compound & space group & system & measured & method & remark & result \\
\hline
gamma-triphosphorus pentanitride & - & - & a = 2.613, b = 12.872, c = 4.4 Å (diffraction, on the paper's own axes), density 3.65 g/cm³ (γ) & DFT-r2SCAN & - & cell parameter a 2.611 Å; b-axis length 12.90 Å; unit-cell parameter c 4.419 Å; mass per unit volume 3.636 g/cc; average nearest-neighbour interatomic distance 1.658 Å; shortest interatomic distance d_min 1.569 Å \\
hexagonal diamond tin & P6₃/mmc & Sb on a lattice site, 1/36 substitution & - & DFT (LDA) & doubtful: it includes the strain energy of another functional's geometry & substitutional energy 0.51 eV \\
rock-salt CsCl & Fm-3m & - & CsCl (Pm-3m): band gap 8.3 eV & r2SCAN+D3(BJ) & - & theoretical electronic band gap 5.60 eV \\
ZrHf₅C₃N₃ & Cm & - & - & DFT-PBEsol & - & DOS within ~0.4 eV of EF 0.237 states/eV per atom; ΔE_mix vs. C2/m ZrHf₅N₆ and C2/m ZrHf₅C₆ -56.49 meV/atom \\
MnFe₂Co & P4mm & (110) surface, 8.0 Å thick layer & - & DFT-r2SCAN & doubtful: it includes the strain energy of another functional's geometry & surface formation energy 2.24 J/m^2 \\
PtS2 & P-3m1 & sheet, 5 layers & - & DFT (LDA) & - & valence band maximum below the vacuum level 5.45 eV \\
vacancy-ordered double perovskite cesium tin(IV) iodide & - & (111) surface, 6.7 Å thick layer & - & DFT-PBEsol & - & average nearest-neighbour interatomic distance 3.095 Å; film thickness (nucleus to nucleus) 3.320 Å; shortest interatomic distance d_min 2.872 Å \\
chalcopyrite copper indium telluride & - & (110) surface, 4.5 Å thick layer & - & PBEsol+D3 & - & surface formation energy 0.54 J/m^2 \\
Ge₂SSe & P2₁/m & - & - & rev-vdW-DF2 & - & directional harmonic mean hole mass ⟨1/mh*⟩⁻¹ 0.470 m_0 \\
Al₃PAs₂ & P3m1 & (112̄0) surface, 6.0 Å thick layer & - & DFT-PBE & - & valence band maximum below the vacuum level 5.41 eV \\
WVO₄ & Cmmm & (100) surface, 10.0 Å thick layer & - & DFT-PBE & - & work function 4.58 eV \\
tantalum pentoxide (Ta₂O₅) & Cmmm & (110) surface, 7.4 Å thick layer & - & DFT-PBEsol & - & average nearest-neighbour interatomic distance 1.888 Å; film thickness (nucleus to nucleus) 5.914 Å; shortest interatomic distance d_min 1.833 Å \\